First-principles data

1. CuV2O6 (No. 2): PBEsol+U+SOC maximum spin magnetic moment on a single atom 0.648 μ_B, magnitude of the largest atomic orbital magnetic moment 0.086 μ_B; vs experimental value: ordered moment 0.72 μB (for Cu, assuming one of two possible magnetic structures, extrapolated to 0 K, by neutron diffraction, on a powder)
2. BaAg5 (No. 216): PBEsol+U mean atomic volume 20.9 A^3/atom; vs experimental value: BaAg5 (P6/mmm): volume 21.94 Å³/atom (diffraction)
3. MgCdSe2 (No. 11): HLE17 calculated E_gap 1.54 eV
4. NiAuIn4 (No. 123): DFT (LDA) (remark: without LO-TO splitting) top zone-centre optical mode 199 cm-1
5. MoSbAs (No. 12): DFT-PBEsol (remark: without LO-TO splitting) top zone-centre optical mode 268 cm-1
6. FeRh2In (No. 123), [100] axis strained uniaxially by -4.5%: DFT (r2SCAN) lowest zone-center optical phonon frequency (negative if imaginary) 133.3 cm-1
7. Ca4AsBiO (I4mm): DFT-PBEsol formation energy per atom -1.67 eV atom⁻¹
8. wolframite InNbO4: hybrid DFT (HSE06) calculated E_gap 4.87 eV
9. Ba2Mg (No. 139): hybrid DFT (HSE06) lowest zone-center optical phonon frequency (negative if imaginary) 56.95 cm-1
10. MgPt2Si2 (No. 12): WC formation energy per atom -0.72 eV atom⁻¹
11. AuInS2 (R-3m): DFT-PBEsol m_e* 0.19 mₑ
12. Li2AuAs (Cmcm): PET-MAD-S 1.6 (machine-learned potential) (remark: without LO-TO splitting) top zone-centre optical mode 368 cm-1